{"compound": "SiPF7", "space_group": "P1", "method": "HSE06", "calculated bandgap energy [eV]": 7.45}
{"compound": "delafossite AgAlO2", "space_group": "R-3m", "system": "temperature: 300, carriers: electrons, doping: 19", "method": "r²SCAN", "longitudinal elastic constant c_l (input to AMSET) [GPa]": 259}
{"compound": "Y4BS3", "space_group": "I4/mmm", "system": "spin-orbit: if heavy", "method": "r²SCAN", "r2SCAN resistivity of a square wire of width 8 nm at 300 K, including any spin-orbit correction [micro-ohm cm]": 47.5}
{"compound": "Ta10Ga5GeC2", "space_group": "Amm2", "method": "r²SCAN", "minimum directional plasma frequency [eV]": 2.37, "maximum plasma frequency over all directions [eV]": 2.98, "ω_p (E ∥ a) [eV]": 2.98, "ω_p (E ∥ b) [eV]": 2.38, "c-axis plasma frequency [eV]": 2.37, "rms electron velocity at the Fermi level [10⁵ m/s]": 3.57}
{"compound": "PbNb2O6", "space_group": "Pbcn", "method": "r²SCAN", "atomic volume [Å^3/atom]": 13.7, "expt.": "PbNb2O6 (R3m): volume 13.62 Å³/atom (diffraction)"}
{"compound": "CuInGe2N4", "space_group": "I-4", "system": "temperature: 300, grain: 20", "method": "Boltzmann equation in PET-MAD, on a structure that the potential relaxed and DFT didn't", "remark": "without scattering by electrons; metallic, and in good metals electrons carry most of the heat; the lattice part leaves out scattering by electrons, so may be too high", "κ_L along b at 300 K (BTE, MLIP) [W/(m K)]": 10.86, "lattice thermal conductivity along the c axis at 300 K (BTE, MLIP) [W/(m K)]": 12.98, "mean LTC in 20 nm grains at 300 K from Boltzmann transport calculations using a machine-learned force field [W/(m K)]": 2.79}
{"compound": "BaCu2Ga2", "space_group": "I4/mmm", "system": "(103) surface", "method": "r²SCAN", "surface energy σ [J/m^2]": 0.62}
{"compound": "chalcopyrite CuGaS2", "space_group": "I-42d", "method": "DD-RSH-CAM with spin-orbit coupling", "calculated bandgap energy [eV]": 2.79, "expt.": "band gap 2.44 eV (chalcopyrite)"}
{"compound": "TiSiC2", "space_group": "P3m1", "method": "r²SCAN", "density ρ [g cm⁻³]": 3.99, "formation energy ΔE_cp relative to the most competing phases [meV/atom]": 197, "cohesive energy E_c [eV per atom]": 6.58}
{"compound": "Na3LaTa4O12", "space_group": "Im-3", "method": "PBEsol", "formation energy per atom [eV per atom]": -2.80}
{"compound": "Fe3RhO6", "space_group": "R3", "system": "(10-17) surface", "method": "r2SCAN+U", "remark": "may be polar", "surface energy σ [J/m^2]": 1.55}
{"compound": "YTc3Si2", "space_group": "Cmcm", "method": "r2SCAN+rVV10", "bulk modulus B [GPa]": 173}
{"compound": "Ba3Al2O5Te", "space_group": "P213", "method": "r²SCAN", "atomic volume [Å^3/atom]": 21.7}
{"compound": "Be3As2", "space_group": "I-42d", "method": "r2SCAN+rVV10", "bulk modulus B [GPa]": 83}
{"compound": "SiS2", "space_group": "P-4m2", "method": "r2SCAN+rVV10", "atomic volume [Å^3/atom]": 21.1, "expt.": "SiS2 (I-42d): volume 21.34 Å³/atom (diffraction)"}
{"compound": "Cu2ZnTiTe4", "space_group": "I-4", "method": "r²SCAN", "formation energy per atom [eV per atom]": -0.39}
{"compound": "ordered Na0.5Li0.5C6", "space_group": "P-6m2", "method": "r²SCAN", "formation energy per atom [eV per atom]": -0.01}
{"compound": "Cs4Zn6Ga3AlSnBi12", "space_group": "R3m", "system": "non-spin-polarized", "method": "r²SCAN", "atomic volume [Å^3/atom]": 32.0}
{"compound": "GeSi2Se6", "space_group": "C2/c", "method": "HSEsol, of the electrons alone, at long wavelengths", "birefringence magnitude": 0.165, "n": 2.538}
{"compound": "cubic BaF2", "system": "temperature: 300", "method": "HSE06", "lattice thermal conductivity (LTC) along the highest-LTC direction, HSE06-BTE, 300 K [W/(m K)]": 5.27, "average lattice thermal conductivity without isotope scattering at 300 K from the Boltzmann transport equation using HSE06 [W/(m K)]": 5.28, "four-phonon scattering fraction for heat-carrying phonons at 300 K (BTE, HSE06) [%]": 9.2, "phonon MFP at 50% of cumulative κ_L at 300 K from the HSE06 Boltzmann transport equation [nm]": 32.3, "BTE-calculated a-axis lattice thermal conductivity κ_L at T = 300 K at the HSE06 level [W/(m K)]": 5.27, "κ_lat along the b axis at 300 K from the phonon Boltzmann equation in HSE06 [W/(m K)]": 5.27, "expt.": "thermal conductivity 11.7 W/(m K) (cubic, 286 K)"}
{"compound": "Cs2PbSnBi2", "space_group": "Pnma", "method": "r²SCAN", "bulk modulus B [GPa]": 8}
{"compound": "K3Sr5ThF17", "space_group": "Pm", "method": "r²SCAN", "density ρ [g cm⁻³]": 4.50, "cohesive energy E_c [eV per atom]": 5.21}
{"compound": "CsAl3GeSb2", "space_group": "P42/mmc", "method": "HSE06", "formation energy per atom [eV per atom]": -0.26}
{"compound": "cubic perovskite BaRuO3", "space_group": "Pm-3m", "method": "r²SCAN", "formation energy per atom [eV per atom]": -2.02}
{"compound": "Nb6V3O11", "space_group": "P-3m1", "method": "r2SCAN+U", "formation energy per atom [eV per atom]": -2.42}
{"compound": "TaW3O12(NO2)", "space_group": "R-3m", "system": "element: O", "method": "HSE06, with a core hole and no reference", "average O 1s binding energy (HSE06, core hole) [eV]": 527.49}
{"compound": "BaSr3In5Ga3Ge15", "space_group": "R3", "method": "HSE06", "calculated bandgap energy [eV]": 0.64}
{"compound": "LiPo4Te3", "space_group": "Immm", "method": "r2SCAN, for the best-conducting or the mean polarisation", "lowest plasmon energy ħω_p (highest-conductivity or averaged polarization) [eV]": 4.53}
{"compound": "Li2CuVS4", "space_group": "P-42m", "method": "HSE06", "calculated bandgap energy [eV]": 2.40}
{"compound": "LuZnF5", "space_group": "C2/c", "method": "HSE06, on the structure from PBE0", "high-frequency dielectric constant (HSE06)": 2.14}
{"compound": "Na2Si2O5", "space_group": "P21/c", "method": "r²SCAN", "bulk modulus B [GPa]": 40}
{"compound": "Li2BeF4", "space_group": "Cmcm", "method": "HSE06", "calculated smallest direct gap [eV]": 10.62}